Computed values

Cd$_{2}$Hg$_{2}$Mg$_{2}$S$_{4}$SeTe in Cm, 1 + 1 superlattice | DFT (PBEsol) | direction-averaged hole mass m$_{h}$ (harmonic mean): 0.233 mₑ
Ti3Pt in Pm-3m | MS2 | D(E) averaged from about 0.4 eV below to about 0.4 eV above E$_{F}$: 1.383 states/eV per atom
Cd$_{4}$Mg$_{2}$S$_{4}$SeTe in Cm | LAK (remark: doubtful: it includes the strain energy of another functional's geometry) | heat of formation: -1.04 eV/atom
Mn2FeCo in C2/m, 2 + 2 superlattice | r2SCAN meta-GGA | average distance from Co to its 11 nearest neighbors: 2.411 angstrom | average distance from Fe to its 11 nearest neighbors: 2.402 angstrom
antifluorite magnesium silicide | DFT (PBEsol) | VRH shear modulus G: 46.30 GPa | Young's modulus (Voigt–Reuss–Hill average): 109.1 GPa | C11: 119.2 GPa | C12: 25.27 GPa | C44: 45.87 GPa | Poisson's ratio (Voigt–Reuss–Hill average): 0.178; vs measured: shear modulus = 47.6 GPa (single crystal, isotropic average of measured single-crystal elastic constants), Young's modulus = 117 GPa, C11 = 121 GPa (300 K), C12 = 22 GPa (300 K), C44 = 46.4 GPa, Poisson's ratio = 0.18
CoNiPt$_{2}$ in Pmmm, 1 + 1 superlattice | DFT (PBEsol) | D(E) averaged from about 0.4 eV below to about 0.4 eV above E$_{F}$: 1.293 states/eV per atom | spin polarization around the Fermi energy: -38.48 % | VRH shear modulus G: 119.1 GPa | Young's modulus (Voigt–Reuss–Hill average): 308.8 GPa | largest on-site spin moment: 1.891 μB | Poisson's ratio (Voigt–Reuss–Hill average): 0.297
GeRu$_{4}$Si in P2$_{1}$/c, 2 + 2 superlattice | MACE-MPA-0 (machine-learned potential) | VRH shear modulus G: 98.30 GPa | Young's modulus (Voigt–Reuss–Hill average): 265.1 GPa | Poisson's ratio (Voigt–Reuss–Hill average): 0.349 | polycrystalline longitudinal sound velocity: 6.419 km/s | v$_{t}$ (polycrystal): 3.094 km/s | Debye temperature from elastic wave velocities: 433.7 K
K$_{2}$SSeTl$_{2}$ in Pmc2$_{1}$, 1 + 1 superlattice | r2SCAN meta-GGA | heat of formation: -0.88 eV/atom
Co$_{3}$Fe$_{3}$Pt$_{2}$ in P2$_{1}$/m, 2 + 2 superlattice | r2SCAN meta-GGA | D(E) averaged from about 0.4 eV below to about 0.4 eV above E$_{F}$: 0.772 states/eV per atom | spin polarization around the Fermi energy: -67.92 % | largest on-site spin moment: 2.962 μB
Be4CoAl in F-43m | DFT (PBEsol) | heat of formation: -0.36 eV/atom
RuN2 in Pnnm | HSE06 hybrid DFT | D(E) averaged from about 0.4 eV below to about 0.4 eV above E$_{F}$: 0.247 states/eV per atom
BiHfSb in P4/nmm, 1 + 1 superlattice | MS-B86bl | mean atomic volume: 25.6 Å³/atom
Bi$_{2}$InSn$_{2}$Tl in Pm, 2 + 2 superlattice | DFT-LDA | mean atomic volume: 28.1 Å³/atom
C$_{2}$Hf$_{4}$SeTe in R3m, 1 + 1 superlattice | MVS | D(E) averaged from about 0.4 eV below to about 0.4 eV above E$_{F}$: 0.161 states/eV per atom
AsSbSiZn in I2$_{1}$2$_{1}$2$_{1}$, 1 + 1 superlattice | PET-OMat-S (machine-learned potential) | bulk modulus B$_{0}$: 56 GPa
GePbPt$_{4}$Y$_{2}$ in P$\bar{6}$m2, 2 + 2 superlattice | r2SCAN meta-GGA | D(E) averaged from about 0.4 eV below to about 0.4 eV above E$_{F}$: 0.424 states/eV per atom